Computed values

Compound & Space group & Case & Method & Remark & Calculated band gap [eV] & experiment \\
\hline
SnTiSSe$_3$ & Cm, #8 & - & HSE06 & - & 0.00 & - \\
orthorhombic-I zirconia & Pbca, #61 & applied [010]–[001] shear of +3% & evGW@r2SCAN & - & 5.68 & ZrO2 (phase not stated): band gap = 5.8 eV (gate oxide) \\
CdBaNaSb & P4/nmm, #129 & - & HSE06 & - & 0.00 & - \\
scheelite-type strontium tungstate & - & applied [001]–[100] shear of +1.5% & evGW0@PBEsol & - & 7.09 & - \\
PbCO$_3$ (lead carbonate) & R32, #155 & cell parameters taken from BaCO$_3$ & HSE06 & - & 4.18 & unstrained PbCO3 (Pnma): band gap = 4.4 eV \\
LiNa$_2$SbS$_4$ & C2, #5 & - & r²SCAN & doubtful: the cells may differ in a second way, such as a distortion that only some of them made, so their differences needn't come from the stated change & 1.57 & - \\
Cu$_4$NiIr$_5$ & P3m1, #156 & - & optB88-vdW & - & 0.00 & - \\
Ti2MnIn & P4/mmm & - & HSE06 & - & 0.00 & - \\
NiCo$_2$Fe$_3$Mn$_6$ & Cm, #8 & +1.5% (001) biaxial strain & HSE06 & - & 0.00 & - \\
VAuSe$_2$ & R$\bar{3}$m, #166 & at 15 gigapascals & SG4 & - & 0.00 & - \\
InMnNb$_2$ & P4/mmm, #123 & -1.5% (001) biaxial strain & r²SCAN & - & 0.00 & - \\
RhFeSrAs$_2$ & C2, #5 & - & r2SCAN-L & - & 0.00 & - \\
Te$_7$O$_6$F$_{30}$ & R$\bar{3}$, #148 & - & DD-r2SCANH & - & 7.64 & - \\
Al$_2$AuCuSe$_4$ & I$\bar{4}$, #82 & at 2 gigapascals & HSEsol & - & 1.79 & - \\
MgGeO3 & P21/m & - & rev-vdW-DF2 & - & 3.00 & MgGeO3 (Pbca): optical gap = 5.68 eV (polycrystal, 295 K, diffuse reflectance) \\
beta-lead(II) oxide & Pbcm, #57 & uniaxial strain ε = -1.6% along [001] & LDA & - & 2.09 & unstrained PbO (massicot (β), Pbcm): band gap = 2.8 eV (approximate value) \\